compound  space group  case  theory  mean atomic volume [Å³ per atom]  observed
seifertite (SiO2)  Pbcn  -  LDA+U  7.6  SiO2 (P3221): volume 13.03 Å³/atom (diffraction)
AsFe<sub>2</sub>PSr  #107  -  r2SCAN-L  17.3  -
MgSnO3  R3c  -  rigid-ion Morse (force field)  11.2  -
MgS<sub>4</sub>W  #13  -4.5% equibiaxial strain in (100)  DFT-LDA  18.9  -
CdC2N2Se2  C2/c  -  DFT (PBEsol)  20.2  -
Ga2BAs3  P3m1  -  r2SCAN+D3(BJ)-ATM+SOC  19.5  -
β-cristobalite-type GeO<sub>2</sub>  #122  -  PBEsol+D3  15.0  GeO2 (P42/mnm): volume 9.26 Å³/atom (diffraction)
BiGaO<sub>3</sub>  #8  +2% equibiaxial strain in (001)  r2SCAN meta-GGA  13.3  -